At the Stillinger-Weber (force field) level, Zn$_{3}$S$_{2}$Se (No. 156) (under biaxial strain of +2.4% in the (0001) plane) shows an average volume per atom of 21.3 Å^3/atom.
According to PET-MAD-S 1.6 (machine-learned potential), orthorhombic ZnSiN$_{2}$ (No. 33) (under biaxial strain of -1% in the (010) plane) has an average volume per atom of 10.1 Å^3/atom.
At the rigid-ion Morse (force field) level, ZrTiSi2O8 (P321) (P321 order with 100% unlike pairs) shows an average volume per atom of 20.0 Å^3/atom.
At the MACE-MPA-0 (machine-learned potential) level, CoNi$_{3}$SiGe$_{3}$ (No. 6) shows an average volume per atom of 13.1 Å^3/atom.
At the DFT-PBEsol level, EuPdCdHg (F-43m) shows an average volume per atom of 21.5 Å^3/atom.
According to MACE-MPA-0 (machine-learned potential), Hg$_{2}$SeTe (No. 156) has an average volume per atom of 34.1 Å^3/atom.
According to DFT-PBEsol, Y$_{2}$O$_{2}$Se (No. 139) (P = 1.5 GPa) has an average volume per atom of 16.9 Å^3/atom.
At the PBE+U level, Eu$_{3}$Al$_{2}$P$_{4}$ (No. 15) shows an average volume per atom of 24.5 Å^3/atom.
According to DFT-PBE, Be12Ti (I4/mmm) has an average volume per atom of 8.7 Å^3/atom.
At the DFT-PBEsol level, CaHfO$_{2}$S (No. 123) (P = 3 GPa) shows an average volume per atom of 16.4 Å^3/atom.
According to DFT (LDA), W$_{3}$MoSe$_{6}$Te$_{2}$ (No. 156) (under biaxial strain of -0.75% in the (0001) plane) has an average volume per atom of 20.4 Å^3/atom.
According to PET-OMat-S (machine-learned potential), Pb$_{5}$SSe$_{4}$ (No. 166) has an average volume per atom of 29.4 Å^3/atom.
According to DFT-PBE, Ti$_{3}$VSi$_{4}$ (No. 47) (under biaxial strain of +3% in the (010) plane) has an average volume per atom of 14.4 Å^3/atom.
According to DFT-PBE, h-ScN (No. 194) (wurtzite-type initial configuration) has an average volume per atom of 13.6 Å^3/atom. Experiment gives ScN (Fm-3m) a volume of 10.94 Å³/atom (diffraction).
According to DFT-PBEsol, cubic perovskite CaTiO$_{3}$ has an average volume per atom of 11.4 Å^3/atom. In experiments on CaTiO3 (Pnma), the volume is 11.17 Å³/atom (298 K, diffraction).
According to DFT-PBEsol, Co$_{2}$NiSi$_{6}$ (No. 139) has an average volume per atom of 12.6 Å^3/atom.